DFT results

RuAl3 in P63/mmc was studied in vdW-DF3-opt2, where its calculated band gap equals 0.0 eV. Experiment gives TaP (I41md) a band gap of 0 eV (metallic, no gap). Within DFT (LDA), TaP in P6̄2m is found to have a calculated band gap of 0.0 eV. cubic CsPbCl3 in Pm-3m was studied in HSE06+D3(BJ), where its calculated band gap equals 2.8 eV. Within DFT (r2SCAN), PtIn₄ in Im3̄m is found to have a calculated band gap of 0.0 eV.